Calculations on LaAlGe (P4/nmm, tetragonal) with LAK yield a mean density of states in a window of roughly ±0.2 eV centred on EF of 0.534 states/eV per atom. Calculations on L12 Pt3Sn (Pm-3m, cubic) (at a pressure of 2 GPa) with r2SCAN yield a mean density of states in a window of roughly ±0.2 eV centred on EF of 0.273 states/eV per atom and a mean carrier speed at the Fermi energy of 3.271 10⁵ m/s. Calculations on Mo (+1.6% (001) biaxial strain, out-of-plane dimension fixed) with r2SCAN yield a mean density of states in a window of roughly ±0.2 eV centred on EF of 0.575 states/eV per atom, a mean carrier speed at the Fermi energy of 8.032 10⁵ m/s, an unscreened plasma energy averaged over polarisation directions of 8.307 eV, an in-plane Drude plasma frequency of 8.277 eV, an intraband plasma frequency ωp (E ∥ c) of 8.367 eV and a bulk resistivity × MFP, directional mean of 6.569 10⁻¹⁶ Ω m². In experiments on Mo (Im-3m), the product of resistivity and mean free path is 7.7 10⁻¹⁶ Ω m² (film, 295 K, by Fuchs' model, Fuchs-Sondheimer fit of resistivity against thickness). In experiments on unstrained Mo (Im-3m), the plasma energy is 7.5 eV and the plasma energy is 5.78 eV (from infrared Drude fit, optical). Calculations on hcp Re (P63/mmc, hexagonal) with revPBE yield a mean density of states in a window of roughly ±0.2 eV centred on EF of 0.781 states/eV per atom. Calculations on L12 Pt3Zn (Pm-3m) with r2SCAN yield a mean density of states in a window of roughly ±0.2 eV centred on EF of 0.835 states/eV per atom and a mean carrier speed at the Fermi energy of 4.629 10⁵ m/s. With PBEsol, we obtain for YP (Fm-3m, cubic) a mean density of states in a window of roughly ±0.2 eV centred on EF of 0.114 states/eV per atom, an unscreened plasma energy averaged over polarisation directions of 2.526 eV and a bulk resistivity × MFP, directional mean of 54.80 10⁻¹⁶ Ω m². With rSCAN, we obtain for rock-salt LaP (at a pressure of 4 GPa) a mean density of states in a window of roughly ±0.2 eV centred on EF of 0.054 states/eV per atom. Calculations on SrIn2 (P63/mmc) with PW91 yield a mean density of states in a window of roughly ±0.2 eV centred on EF of 0.144 states/eV per atom. With rev-vdW-DF2, we obtain for ZrGeSb (P4/nmm, tetragonal) (keeping the TiGeSb lattice) a mean density of states in a window of roughly ±0.2 eV centred on EF of 0.311 states/eV per atom. Calculations on B2 TiOs (Pm-3m) (on the lattice of TiMo) with PBEsol+SOC yield a mean density of states in a window of roughly ±0.2 eV centred on EF of 0.215 states/eV per atom. With PBE, we obtain for LaPd2Ga2 (I4/mmm, tetragonal) a mean density of states in a window of roughly ±0.2 eV centred on EF of 0.784 states/eV per atom. Calculations on HfNi2Ga (Fm-3m) with PBEsol yield a mean density of states in a window of roughly ±0.2 eV centred on EF of 0.696 states/eV per atom and a mean carrier speed at the Fermi energy of 3.612 10⁵ m/s. With PBEsol, we obtain for anti-rutile Ti2N (under biaxial strain of +1.2% in the (001) plane) a mean density of states in a window of roughly ±0.2 eV centred on EF of 0.473 states/eV per atom, an unscreened plasma energy averaged over polarisation directions of 3.800 eV, an in-plane Drude plasma frequency of 3.104 eV, an intraband plasma frequency ωp (E ∥ c) of 4.904 eV, a bulk resistivity × MFP, directional mean of 12.88 10⁻¹⁶ Ω m² and a product of resistivity and electron mean free path in the ab plane of 19.34 10⁻¹⁶ Ω m². With revPBE, we obtain for alpha-Ti (P63/mmc) (+3% biaxial strain in the (0001) plane) a mean density of states in a window of roughly ±0.2 eV centred on EF of 1.087 states/eV per atom and a mean carrier speed at the Fermi energy of 2.685 10⁵ m/s. Calculations on CsCl-type IrAl with PBEsol (remark: doubtful) yield a mean density of states in a window of roughly ±0.2 eV centred on EF of 0.264 states/eV per atom. Calculations on gamma-TiCu with PBE yield a mean density of states in a window of roughly ±0.2 eV centred on EF of 0.603 states/eV per atom and a mean carrier speed at the Fermi energy of 3.902 10⁵ m/s.